Simulation summary

| compound | symmetry | case | functional | remark | result | expt. |
|---|---|---|---|---|---|---|
| ScGa2AlN4 | Cmm2 | - | MACE-MPA-0 (machine-learned potential) | - | formation enthalpy -0.8 eV per atom | - |
| tetragonal CoLi2MnP2 | No. 115 | (001)-plane biaxial strain: +1% | GGA-PBE | without LO-TO splitting | maximum zone-center phonon frequency (no LO-TO splitting) 406 cm-1 | - |
| Eu2STe | P4/mmm | - | PBE+U | - | max. atomic spin moment ms 6.734 μ_B | - |
| rhombohedral octalithium plumbate | No. 148 | +1.6% [0001] uniaxial strain | SevenNet-0+D3(BJ) (machine-learned potential) | - | volume per atom 9 Å^3/atom | unstrained Li8PbO6 (R-3): volume 9.24 Å³/atom (diffraction) |